Calculated properties

rutile-type RhO₂, N substituting for O, substitution level 1/16; GGA-PBE; a 4.532 Å; c-axis lattice parameter 3.108 Å; average bond length at the dopant site (3 nearest neighbors) 1.907 Å; lattice volume change on a per-atom basis 0.114 %
Ta₂NbCr₃N₆ in P31m; GGA-PBEsol; net spin moment 0.31 μB/atom
lanarkite-type Pb₂MoO₅; SevenNet-0 (machine-learned potential); average volume per atom 18.6 Å³/atom [lab value: volume = 16.98 Å³/atom (diffraction)]
CuPt-ordered InGaSb₂ in R3m; r²SCAN+D4 (remark: doubtful: it includes the strain energy of another functional's geometry); formation energy per atom -0.19 eV atom⁻¹
AlCu in R-3m, (10-10) surface, 5.6 Å film; GGA-PBEsol; calculated E_gap 0.00 eV [lab value: bulk AlCu (C2/m): band gap = 0 eV (metallic, no gap)]
ZrMoS4 in Pmmn, sheet, 1 layer; GGA-PBEsol; near-Fermi-level density of states (DOS, window half-width ≈ 0.2 eV) 0.583 states/eV per atom
wurtzite SiC, (101̄0) facet, 8.0-Å-thick slab passivated with hydrogen; GGA-PBE; conduction band minimum below the vacuum level 2.07 eV
LiCuO2 in C2/m; GGA-PBEsol; formation energy per atom -1.16 eV atom⁻¹
Ba₃SrSi₈ in R32; GGA-PBE; VRH shear modulus G 33.89 GPa; Hill-averaged Young's modulus 84.04 GPa; frequency of the highest optical mode at Γ in the computed cell 367.0 cm^-1; formation energy referenced to the P4332 phases of BaSi₂ and SrSi₂ 0.195 meV/atom; ν_VRH 0.240; polycrystalline longitudinal sound velocity 4.977 km/s
Mn₃Ir in P6₃/mmc, (101̄0) facet, 8.9 Å thick; GGA-PBE (remark: doubtful); near-Fermi-level density of states (DOS, window half-width ≈ 0.2 eV) 1.030 states/eV per atom
2H-WS₂, nanosheet, 2-layer slab; HSE06@PBE; conduction band minimum below the vacuum level 3.59 eV [lab value: WS2 (R3m): electron affinity = 3.62 eV (film, 1 layer, inverse photoemission with UPS)]
Mo4AlS8 in I-4m2, Sb substituting for S (3-fold site), 1 in 16; GGA-PBEsol; near-Fermi-level density of states (DOS, window half-width ≈ 0.4 eV) 0.467 states/eV per atom
W4TeS7, sheet; RPBE (remark: doubtful); conduction band minimum below the vacuum level 5.42 eV
Na₂LiSbO₄ in P6̄m2; MACE-MPA-0 (machine-learned potential); incompressibility 61 GPa
CrAsS₄, nanosheet; r²SCAN (remark: not the ground state); calculated E_gap 0.79 eV
Al2Cu in C2/m, (001) surface, 13.5 Å film; PET-OMAD-S (machine-learned potential); E_surf 0.84 J m⁻²